Sr2NiH5(1 0 0) slab in I4mm, No. 107, thickness t = 7.8 Å; SOGGA; work function: 2.3 eV
CdTe (cadmium(II) telluride) in Pbca, No. 61, (0 1 0) slab, thickness t = 9.2 Å; GGA-PBEsol; ionization potential: 5.4 eV [measured: CdTe (F-43m): ionisation energy = 5.78 eV]
Pb5Se3Te2 in Immm, (010) surface, 12.5 Å film; PET-OMat-S (machine-learned potential); surface energy σ: 0.1 J m-2
Ag3Sb in P63/mmc; r2SCAN meta-GGA; elastic tensor component C33: 121.2 GPa; elastic tensor component C44: 22.27 GPa; Poisson's ratio (Voigt–Reuss–Hill average): 0.404; polycrystalline longitudinal elastic wave velocity v_l: 3.416 km/s; v_t (polycrystal): 1.369 km/s; Θ_D (elastic): 171.8 K
HfTa2MoC3(11-20) slab in R3m, No. 160, thickness t = 7.8 Å; r2SCAN meta-GGA; work function: 3.9 eV
Cd2ZnS2Te(0 1 0) slab in Imm2, No. 44, thickness t = 8.4 Å; DFT-LDA; computed energy band gap: 0.9 eV
Hf2TiPt2NiAl3 in Amm2; r2SCAN meta-GGA; K_0: 168 GPa
In4N2PSb in Amm2, No. 38, ruthenium-on-antimony substitution, 1/4 substitution; r2SCAN+SOC; electronic density of states near the Fermi level (within about 0.4 eV): 0.183 states/eV per atom
V4CrMn in P4/mmm, No. 123; GGA-PBEsol (remark: without LO-TO splitting); ω_max(Γ): 331 cm⁻¹
Y8Ge3PS4 in R-3m, No. 166, neutral yttrium self-interstitial, pure-element reservoirs, 32-atom supercell; GGA-PBEsol; ΔE_f: 4.1 eV
Ta2W5(0001) slab in R-3m, No. 166, thickness t = 19.3 Å; EAM (force field); surface energy σ: 3.1 J m-2
MoN (molybdenum mononitride) in P63/mmc, No. 194; HSEsol; electronic density of states near the Fermi level (within about 0.4 eV): 0.306 states/eV per atom
TiTa2NbCo8 in Pmm2, No. 25, neutral vacant tantalum site (next to 12 Co, 2 Nb and 2 Ta), 24 atoms/cell; PBEsol+DMFT; largest long-lived d-shell local moment in the paramagnetic state: 0.338 Bohr magnetons; largest unscreened (instantaneous) d-shell local moment: 1.767 Bohr magnetons
Pt5Au(1 1 0) slab in P4/mmm, No. 123, thickness t = 9.9 Å; HSE06 hybrid DFT (remark: doubtful: it includes the strain energy of another functional's geometry); surface energy σ: 1.9 J m-2
Sc6RhAs2 in P-62m; r2SCAN meta-GGA; cell length a: 7.385 angstrom; unit cell dimension c: 3.838 angstrom; density: 4.787 g/cm³; avg. NN distance r_NN: 2.798 angstrom; shortest interatomic distance: 2.669 angstrom
CaZnOS (calcium zinc oxysulfide) in P63mc, No. 186, (11-20) slab, thickness t = 9.3 Å; HSEsol; computed energy band gap: 3.9 eV [measured: bulk CaZnOS (P63mc): band gap = 4.27 eV (powder, diffuse reflectance)]